Computed values

Zn3S2Se (space group P3m1) by DFT-HSE06 => calculated minimum vertical band gap 2.731 eV
zinc telluride (ZnTe) by DFT-r2SCAN => calculated minimum vertical band gap 1.848 eV [experimental value: band gap = 2.25 eV (zinc blende)]
TiSnS4 (space group P-3m1) by GW (G0W0@PBE) => calculated minimum vertical band gap 1.609 eV
HZO (HfZrO4) (space group R-3m) by DFT-PBE => calculated minimum vertical band gap 3.619 eV
GaSc3O6 (space group R3), +0.5% biaxial strain in the (0001) plane by GW (G0W0@PBE) => calculated minimum vertical band gap 6.447 eV
ScGe2SbTe5 (space group P3m1), +1% uniaxial strain along [1-100] by r2SCAN0 => calculated minimum vertical band gap 1.211 eV
antimony oxybromide (SbOBr), two-dimensional structure by DFT-HSE06 => calculated minimum vertical band gap 2.636 eV
Ge2Y2Te5 (space group P-3m1), (0001) plane strained biaxially by -1.5% by HSE06@PBE => calculated minimum vertical band gap 1.415 eV
WMoS4, two-dimensional structure, +2% equibiaxial in-plane strain by GFN1-xTB (tight binding) => calculated minimum vertical band gap 1.490 eV
Sc3In2N5 (space group R-3m), (0001) plane strained biaxially by +1.5% by DFT-PBE => calculated minimum vertical band gap 1.976 eV
CaCdAsI (space group Pmm2), +3% uniaxial deformation along [001] by HSE06@PBE => calculated minimum vertical band gap 2.004 eV
SnGeSe2, two-dimensional structure, +4% equibiaxial in-plane strain by DFT-HSE06 => calculated minimum vertical band gap 1.703 eV
W2SSe3 (space group P3m1) by GW (G0W0@PBE) => calculated minimum vertical band gap 1.776 eV
sphalerite (zinc(II) sulfide), +4.5% [110]/[001] shear strain by DFT-PBE => calculated minimum vertical band gap 1.882 eV [experimental value: unstrained ZnS (β, F-43m): band gap = 3.6 eV (0 K)]
Ga4PAs3 (space group Amm2), (001) plane strained biaxially by -3% by PBE0@PBE => calculated minimum vertical band gap 2.387 eV [experimental value: Ga4PAs3 (alloy, F-43m): band gap = 1.72 eV (film, photoluminescence)]
aluminium titanate (Al2TiO5) (space group Cmc2_1), +3% uniaxial deformation along [010] by DFT-PBEsol => calculated minimum vertical band gap 3.211 eV